DFT-r2SCAN gives σ-Ta2Al (P42/mnm) (+1% uniaxial strain along [110]) an atomic volume of 17.1 Å3/atom.
DFT-r2SCAN predicts that VW2MoSi8 (P2/m) (+2% biaxial strain in the (010) plane) has an atomic volume of 13.7 Å3/atom.
DFT-PBE predicts that TiV4Si3 (I4/mcm) (+2.4% biaxial strain in the (001) plane) has an atomic volume of 13.9 Å3/atom.
MACE-MPA-0 (machine-learned potential) predicts that HfTi4N5 (Immm) has an atomic volume of 10.1 Å3/atom.
PBE+D3 gives HgBa2CuO4 (P4/mmm) (+1.5% uniaxial strain along [100]) an atomic volume of 19.1 Å3/atom.
rigid-ion Morse (force field) gives BaSrTi2O6 (Cm) (+0.8% biaxial strain in the (010) plane) (remark: doubtful) an atomic volume of 12.6 Å3/atom.
MACE-MPA-0+D3(BJ) (machine-learned potential) predicts that RbBiZr2O6 (P4/mmm) has an atomic volume of 14.5 Å3/atom.
Measurements on SrB2SnO6 (R-3) find a volume of 11.82 Å³/atom (diffraction). LAK gives dolomite-type SrB2SnO6 (R-3) an atomic volume of 12.1 Å3/atom.
Measurements on LiBiO2 (Ibam) find a volume of 14.51 Å³/atom (diffraction). r2SCAN+D4 gives LiBiO2 (P4mm) an atomic volume of 14.1 Å3/atom.
Experiment gives TiFe (Pm-3m) a volume of 13.18 Å³/atom (diffraction). DFT-r2SCAN gives TiFe (Pm-3m) an atomic volume of 12.7 Å3/atom.
DFT-PBE gives FeCo2Ni (Pmm2) an atomic volume of 11.1 Å3/atom.
DFT-PBEsol gives Cd6SSe2Te3 (C2/m) an atomic volume of 24.3 Å3/atom.
rVV10 gives Sn2Ge2Se2TeS (Pm) an atomic volume of 27.7 Å3/atom.
MACE-MPA-0 (machine-learned potential) predicts that Cu2InAlO4 (P2/m) (-2.4% biaxial strain in the (001) plane) has an atomic volume of 11.8 Å3/atom.
DFT-PBE predicts that SrNi2Al9 (P6/mmm) has an atomic volume of 17.8 Å3/atom.
SCAN predicts that NbP (P-6m2) (+1% biaxial strain in the (0001) plane) has an atomic volume of 16.1 Å3/atom.